Simulation summary

CH₇P₇O₄ [Pc, monoclinic], at a pressure of 4.5 GPa | HSEsol (remark: doubtful) | hole mass (harmonic mean over directions) 1.184 m_e
M'-type LuTaO₄, biaxial ε_∥ = +1.5%, (010) plane | GGA-PBEsol | hole mass (harmonic mean over directions) 1.613 m_e | median energy of the optical transitions 8.377 eV | energy relative to the unstrained cell 5.361 meV/atom | mean in-plane stress, positive in tension 4.918 GPa
CuAlS2 [P42/m] | GGA-PBEsol | hole mass (harmonic mean over directions) 0.990 m_e | shear modulus (Hill average) 7.61 GPa | Young's modulus (Hill average) 19.25 GPa | elastic constant C11 20.09 GPa | elastic constant C12 6.39 GPa [experimental value: CuAlS2 (I-42d): hole mass = 1.1 m_e (single crystal, heavy holes, topmost valence band V1, from exciton translation mass 1.0-1.3, exciton reflectivity analysis)]
RbCl₂ [I4/mmm, tetragonal] | AM05 | hole mass (harmonic mean over directions) 1.321 m_e
AgH₄WNO₄ [I4̄, tetragonal] | r2SCAN+D3(BJ) (remark: doubtful) | hole mass (harmonic mean over directions) 5.800 m_e
Sn₃GeSi₁₀ [R3m, rhombohedral] | MS2 | hole mass (harmonic mean over directions) 0.217 m_e
SnSi₄O₉ [C2, monoclinic] | MGGAC | hole mass (harmonic mean over directions) 2.635 m_e
HgTl₂PbBr₄ [C2/m, monoclinic], biaxial ε_∥ = -1%, (100) plane | r2SCAN meta-GGA | hole mass (harmonic mean over directions) 0.519 m_e | energy relative to the unstrained cell 0.505 meV/atom | mean in-plane stress, positive in tension -0.232 GPa
K₂CdSnI₆ [R3, rhombohedral], biaxial ε_∥ = -2%, (0001) plane | MGGAC | hole mass (harmonic mean over directions) 0.795 m_e
CdPb₄Te₅ [I4/mmm, tetragonal] | HSE06 hybrid DFT (remark: doubtful) | hole mass (harmonic mean over directions) 0.161 m_e
NaBiTi₂O₆ [R3, rhombohedral], +2.4% biaxial strain parallel to (0001), zero out-of-plane strain | r2SCAN meta-GGA (remark: doubtful) | hole mass (harmonic mean over directions) 6.852 m_e
cubic CsPbBr₃ [Pm3̄m, cubic] | GLLB-SC | hole mass (harmonic mean over directions) 0.199 m_e [experimental value: CsPbBr3 (Pnma): hole mass = 0.24 m_e (single crystal, angle-resolved photoelectron spectroscopy)]
C₆H₅I₂N [P2₁2₁2₁, orthorhombic], +2% biaxial strain parallel to (010), zero out-of-plane strain | rVV10 | hole mass (harmonic mean over directions) 3.900 m_e | energy relative to the unstrained cell 0.873 meV/atom | mean in-plane stress, positive in tension 0.459 GPa
Pb₂ScTaO₆ [P4/mmm, tetragonal] | r2SCAN meta-GGA (remark: doubtful) | hole mass (harmonic mean over directions) 0.520 m_e
InGa₂Sc₃N₆ [Amm2, orthorhombic], biaxial ε_∥ = -2%, (001) plane | r2SCAN meta-GGA | hole mass (harmonic mean over directions) 0.281 m_e | energy relative to the unstrained cell 7.601 meV/atom | mean in-plane stress, positive in tension -4.742 GPa
ordered KZr₀.₅Ti₀.₅O₃ [Cm, monoclinic], +1.6% [100] uniaxial strain | r2SCAN meta-GGA (remark: doubtful) | hole mass (harmonic mean over directions) 4.687 m_e
TiRuAl2 [F-43m], +2.25% biaxial strain in the (111) plane, other dimensions held | MVS | hole mass (harmonic mean over directions) 0.617 m_e
ordered Mg₀.₅Hg₀.₂₅Cd₀.₂₅Te [P3m1, trigonal] | GGA-PBEsol | hole mass (harmonic mean over directions) 0.176 m_e | median energy of the optical transitions 3.933 eV
Na₂SiSe₃ [Cmc2₁, orthorhombic], biaxial ε_∥ = +0.5%, (001) plane | r2SCAN meta-GGA | hole mass (harmonic mean over directions) 1.053 m_e | energy relative to the unstrained cell 0.278 meV/atom | mean in-plane stress, positive in tension 0.313 GPa
InAl₅As₅Sb [Cm, monoclinic], cell parameters taken from InAl₅P₅Sb | r2SCAN meta-GGA | hole mass (harmonic mean over directions) 0.266 m_e
CdSiO₃ [P2₁/c, monoclinic], -1% [010] uniaxial strain | r2SCAN meta-GGA (remark: doubtful) | hole mass (harmonic mean over directions) 4.396 m_e
cubic KCdF3 [Pm-3m] | GGA-PBEsol (remark: doubtful) | hole mass (harmonic mean over directions) 1.000 m_e
Ac2HfN2Te2 [I4/mmm] | revTPSS | hole mass (harmonic mean over directions) 0.270 m_e
ZrS₂, two-dimensional crystal | DFT-LDA | hole mass (harmonic mean over directions) 0.249 m_e